Calculated properties

Crystal  Space group  Case  Functional  Remark  Calculated E_gap [eV]  measured
Ag2Zn3Ga2 intermetallic  C2/m  (001) face, 13.0 Å thick  AM05  -  0.0  -
CaTi2Ir2 intermetallic  I4/mmm  -  BLYP  -  0.0  -
MoCo3 intermetallic  Pmmn  -  HSE12  -  0.0  -
Ni2AgIn2 intermetallic  P-3m1  (0001) face, 10.4 Å thick  r2SCAN+rVV10  -  0.0  -
CaNiPN(100)  P4/nmm  7.2 Å thick  HSE06 hybrid DFT  -  0.0  -
MoSSe  Pmmn  -  DFT-LDA  -  0.9  MoSSe (Janus 1H monolayer, P3m1): optical gap 1.75 eV (monolayer, 77 K, photoluminescence)
Fe5Co3 intermetallic  Im-3m  -  TM  -  0.0  -
Y2ScZn intermetallic  P4mm  -  HISS  -  0.0  -
YAg2GaAl intermetallic  P4/nmm  (100) face, 8.3 Å thick  EV93  -  0.0  -
LuHOSe(010)  P2_1/m  3.9 Å thick  DFT (PBEsol)  -  2.8  -
Pt2CuIn4 intermetallic  R-3m  (10-11) face, 11.0 Å thick  HSEsol  -  0.0  -
Mg6AgAl intermetallic  I4/mmm  (100) face, 8.9 Å thick  HSE06 hybrid DFT  -  0.0  -
Lu3Au5 intermetallic  P-62m  -  DFT (PBEsol)  -  0.0  -
cadmium zinc sulfide Cd3Zn2S5  Imm2  (100) face, 4.0 Å thick  HSE12s  -  3.4  -
V7Fe6  R-3m  (10-11) surface, 8.0 Å film  DFT (PBEsol)  doubtful  0.0  -
rubidium silver mercury telluride RbAgHgTe2  C2/m  (100) face, 20.6 Å thick  DFT (PBEsol)  -  0.4  -
scandium iron germanide ScFeGe  I4/mmm  (001) face, 12.5 Å thick  PBEsol+DMFT  -  0.0  -
calcium magnesium sulfide CaMgS2  Cmcm  (001) face, 10.9 Å thick  HISS  -  4.7  -
Cu2CdSiS4  I-42m  -  DFT-LDA  -  1.1  Cu2CdSiS4 (Pmn21): optical gap 2.52 eV (at an unstated temperature, by diffuse reflectance spectroscopy)
Sr5Ca intermetallic  Pmmn  (010) face, 12.5 Å thick  r2SCAN+rVV10  -  0.0  -
InGaSeTe  P6_3mc  -  r2SCAN+rVV10  -  0.9  -
Pd2In  Pnma  (001) surface, 12.4 Å film  HSE06 hybrid DFT  -  0.0  -
zirconium titanium silicide Zr2Ti3Si4  P2_1/c  (010) face, 10.2 Å thick  HSE06 hybrid DFT  -  0.0  -
ZrTeHI  R3m  two-dimensional (2D) nanosheet, thickness of 2 layers  r2SCAN+D3(BJ)  -  0.7  -
W2ReS5Se  Cm  -  rev-vdW-DF2  -  0.0  -
V5Mo3 intermetallic  P4/mmm  -  HSE06 hybrid DFT  -  0.0  -
monoclinic Sr2ScSbO6  -  -  HSE12s  -  6.2  -
Ag2Cu4Al intermetallic  R3m  (11-20) face, 4.1 Å thick  DFT (PBEsol)  -  0.0  -
CaYRhGa  Amm2  (010) surface, 6.0 Å film  HSE12s  -  0.0  -
InSb5Te9  Cm  two-dimensional (2D) nanosheet, thickness of 2 layers  HISS  -  0.6  -
PtSn4 intermetallic  P4/nbm  (100) face, 9.7 Å thick  DFT (PBEsol)  -  0.0  bulk PtSn4 (orthorhombic PtSn4 type, Ccce): band gap 0 eV (metallic, no gap)
tantalum tungsten germanide TaWGe  P-62m  (10-10) face, 6.1 Å thick  v2-sregTM  -  0.0  -